With HSE06@PBE, we obtain for Zn2Mg6Te7Se (space group Imm2) (biaxial ε∥ = -1.5%, (001) plane) a computed VBM–CBM gap of 1.09 eV. With GGA-PBE, we obtain for ordered NiSi0.25Ge0.75 (space group Pm) (biaxial ε∥ = +1%, (010) plane) (remark: doubtful) an energy relative to the unstrained structure of 1.396 meV per atom. With MACE-MPA-0+D3(BJ) (machine-learned potential), we obtain for NbAs (space group I41md) a compression modulus of 237 GPa. Experiment gives it a bulk modulus of 180 GPa (tetragonal, high-pressure XRD). Calculations on SnCuO2 (space group P4mm) (biaxial ε∥ = -1%, (001) plane) with optB88-vdW (remark: doubtful) yield a N(E) within ~0.2 eV of EF of 0.252 states/eV per atom.